BeGa2Te4 [I-4, no. 82], under biaxial strain of -1% in the (001) plane; RS-DDH; calculated band-gap energy: 1.4 eV
B20 MnGe; rMS-RPBEl; magnetic moment: 1.0 μB per atom; vs lab value: saturation moment per atom 0.95 μB (B20, in a saturating field, 5 K, approximate; field-induced technical saturation above about 13 T, helimagnet, magnetization curves)
HfPdFeGa [I-4m2, no. 119]; PBEsol; magnetic moment: 0.0 μB per atom
CsNpAgS3 [Cmcm, no. 63], biaxially strained by +3.6% in the (001) plane, cell otherwise fixed; PBEsol; average distance from each atom to its closest neighbor: 2.692 Å; shortest Ag nearest-neighbour distance: 2.447 Å; maximum distance from Ag to its first-shell neighbors: 2.545 Å
TiS2 [R-3m, no. 166]; rVV10; atomic volume: 21 Å^3/atom; vs lab value: TiS2 (C2/m): volume 39.12 Å³/atom (diffraction)
Zr4PbSiN2 [P2/m]; rev-vdW-DF2 (remark: doubtful: it includes the strain energy of another functional's geometry); formation energy: -1.1 eV/atom
MgCu2SnS4 [P-42m, no. 111]; PBEsol (remark: doubtful: the gap is so narrow that the bands may be crossed or inverted); calculated lowest direct bandgap: 0.147 eV; vs lab value: MgCu2SnS4 (I-42m): band gap 1.6 eV
Mg3Ag2P2Te [P4/mmm, no. 123]; PBEsol; electronic DOS in a window of about ±0.2 eV centered on the Fermi energy: 0.398 states/eV per atom